DFT results

Ba4Ti3O10 (I4/mmm); DFT-r2SCAN (remark: has imaginary modes; without LO-TO splitting); maximum zone-center phonon frequency (no LO-TO splitting) 643 cm-1
CsLi2BS3 (Pnma); DFT-r2SCAN (remark: without LO-TO splitting); maximum zone-center phonon frequency (no LO-TO splitting) 876 cm-1
Rb2Cd(CO3)2 (R-3m); DFT-r2SCAN (remark: without LO-TO splitting); maximum zone-center phonon frequency (no LO-TO splitting) 1400 cm-1
ordered Sr0.5Ca1.5Ge (Pmc2_1); DFT-r2SCAN (remark: without LO-TO splitting); maximum zone-center phonon frequency (no LO-TO splitting) 219 cm-1
CdBeSe2 (Cm); DFT-r2SCAN (remark: without LO-TO splitting); maximum zone-center phonon frequency (no LO-TO splitting) 494 cm-1
CaLa3VO8 (Cmcm); DFT-r2SCAN (remark: has imaginary modes; without LO-TO splitting); maximum zone-center phonon frequency (no LO-TO splitting) 856 cm-1
gadolinium orthovanadate (I4_1/amd); DFT-r2SCAN (remark: without LO-TO splitting); maximum zone-center phonon frequency (no LO-TO splitting) 905 cm-1; vs experiment: highest zone-centre phonon = 884 cm⁻¹ (Raman)
orthorhombic perovskite sodium trifluorozincate; DFT-r2SCAN (remark: without LO-TO splitting); maximum zone-center phonon frequency (no LO-TO splitting) 509 cm-1
NbNi3 (Pmmn); DFT-r2SCAN (remark: without LO-TO splitting); maximum zone-center phonon frequency (no LO-TO splitting) 268 cm-1
LiV2O5 (Pmn2_1); r2SCAN+U (remark: without LO-TO splitting); maximum zone-center phonon frequency (no LO-TO splitting) 1027 cm-1; vs experiment: LiV2O5 (orthorhombic layered, Pnma): highest zone-centre phonon = 1006 cm⁻¹ (single crystal, 300 K, infrared reflectivity)
NaBaIrH6 (F-43m); DFT-r2SCAN (remark: without LO-TO splitting); maximum zone-center phonon frequency (no LO-TO splitting) 2038 cm-1
orthorhombic molybdenum monoboride; DFT-r2SCAN (remark: without LO-TO splitting); maximum zone-center phonon frequency (no LO-TO splitting) 695 cm-1
silver aluminum disulfide (R3m); DFT-r2SCAN (remark: has imaginary modes; without LO-TO splitting); maximum zone-center phonon frequency (no LO-TO splitting) 447 cm-1
CoRu3 (P-6m2); DFT-r2SCAN (remark: without LO-TO splitting); maximum zone-center phonon frequency (no LO-TO splitting) 271 cm-1
yttrium(III) oxide (R-3c); DFT-r2SCAN (remark: without LO-TO splitting); maximum zone-center phonon frequency (no LO-TO splitting) 585 cm-1; vs experiment: Y2O3 (Ia-3): highest zone-centre phonon = 592 cm⁻¹ (powder, Raman)
MnO(SeO4) (C2/c); r2SCAN+U (remark: without LO-TO splitting); maximum zone-center phonon frequency (no LO-TO splitting) 906 cm-1
divanadium phosphide (Pnma); DFT-r2SCAN (remark: without LO-TO splitting); maximum zone-center phonon frequency (no LO-TO splitting) 508 cm-1
magnesium metaniobate (Pbcn); DFT-r2SCAN (remark: without LO-TO splitting); maximum zone-center phonon frequency (no LO-TO splitting) 907 cm-1; vs experiment: MgNb2O6 (Pbcn): highest zone-centre phonon = 906.8 cm⁻¹ (powder, doped, Raman)
MgBe2Te3 (Cc); r2SCAN+rVV10 (remark: without LO-TO splitting); maximum zone-center phonon frequency (no LO-TO splitting) 461 cm-1
Ba2Ca2BiAsO (I4mm); r2SCAN+rVV10 (remark: without LO-TO splitting); maximum zone-center phonon frequency (no LO-TO splitting) 303 cm-1
bis(guanidinium) hexafluorosilicate (C2/m); r2SCAN+rVV10 (remark: without LO-TO splitting); maximum zone-center phonon frequency (no LO-TO splitting) 3569 cm-1
LaNb3O9 (P2_1/m); DFT-r2SCAN (remark: has imaginary modes; without LO-TO splitting); maximum zone-center phonon frequency (no LO-TO splitting) 927 cm-1
Bi4SnTe7 (P-3m1); r2SCAN+rVV10 (remark: without LO-TO splitting); maximum zone-center phonon frequency (no LO-TO splitting) 145 cm-1
CuZn2SbSe4 (I-42m); r2SCAN+rVV10 (remark: has imaginary modes; without LO-TO splitting); maximum zone-center phonon frequency (no LO-TO splitting) 212 cm-1